Calculated properties

- MgVO2 (P4/m): HSE06 calculated least direct gap 2.89 eV, density 4.62 g/cm³, energy above competing phases 7 meV/atom
- hexagonal ordered MgSe0.5S0.5 (P6_3/mmc): r²SCAN volume 18.9 Å³/atom
- orthorhombic H1 Li11 N36 Zr24 (Pmm2), NSP calculation: r²SCAN density 5.44 g/cm³, cohesive energy 6.24 eV/atom
- cubic barium difluoride(331) surface (Fm-3m): r²SCAN surface energy 0.45 J/m2; vs observed: BaF2 (Fm-3m): surface energy = 0.28 J/m² (experimental)
- tetragonal Ni1 Pt2 Ti1 (P4/mmm): r²SCAN net moment 0.00 μB/atom
- hexagonal Al3 C3 La1 (P6_3mc): r²SCAN density 4.49 g/cm³, energy above competing phases 44 meV/atom, cohesive energy 5.63 eV/atom
- orthorhombic Hf1 N4 Th1 Zr1 (Cmc2_1): r²SCAN shear modulus 124 GPa, Young's modulus 312 GPa
- tetragonal Ge2 O6 Sn1(201) surface (P4_2/mnm): r²SCAN+rVV10 surface energy 1.33 J/m2
- cubic Ag1 Ca3 O1(110) surface (Pm-3m): r²SCAN surface energy 0.71 J/m2
- tetragonal Lu2 N7 P3(201) surface (P-42_1m): r²SCAN surface energy 1.93 J/m2
- orthorhombic Ca3 N1 P1 (Pnma): HSE06 calculated band gap 2.09 eV
- tetragonal ordered Hf0.5Zr0.5O2 (I4_1/a): r²SCAN shear modulus 66 GPa, Young's modulus 178 GPa
- tetragonal Be1 In2 Li2 Mg3 Te8 (P-4): the study of doping limits (r²SCAN+rVV10, against HSE06's band edges) n-type doping limit below the conduction-band bottom 0.99 eV, p-type doping limit above the valence-band top 0.99 eV, lower doping limit 0.99 eV
- tetragonal Nb2 O3 Ti1 (P4/mmm): r²SCAN net moment 0.00 μB/atom
- monoclinic F2 Hg2 O4 S1 (C2/c): HSE06+D3 net moment 0.00 μB/atom
- monoclinic Y2Si2O7 (YPS) (C2): r²SCAN+rVV10 volume 12.3 Å³/atom; vs observed: Y2Si2O7 (C2/m): volume = 12.92 Å³/atom (280 K, diffraction)
- pyrochlore lutetium stannate: G0W0 with spin-orbit coupling calculated band gap 4.98 eV
- trigonal C1 Mo1 Ta1 (P3m1), NSP calculation: r²SCAN energy of formation -0.41 eV/atom
- tetragonal Br2 I2 Na2 Pd5 Si1 (I4/mmm): r²SCAN+rVV10 density 6.20 g/cm³, energy above competing phases 118 meV/atom, cohesive energy 3.68 eV/atom, states at Fermi level 0.44 per eV per atom
- trigonal Ba8 La1 O27 Ta6 Zn3 (P-31m), V(O)[0] defect, O-rich regime: r²SCAN defect formation energy 5.58 eV
- orthorhombic As1 In1 O3 (Pnma): r²SCAN net moment 0.00 μB/atom
- orthorhombic Hf1 In1 O5 Sc1(101) surface (Pnma): r²SCAN surface energy 0.85 J/m2
- tetragonal Cu2O (red copper oxide) (I4/mmm): r²SCAN volume 12.8 Å³/atom; vs observed: Cu2O (Pn-3m): volume = 12.97 Å³/atom (diffraction)
- Gd2MgHfO6 (P21/m): HSE06, on the structure from r²SCAN electronic permittivity 3.99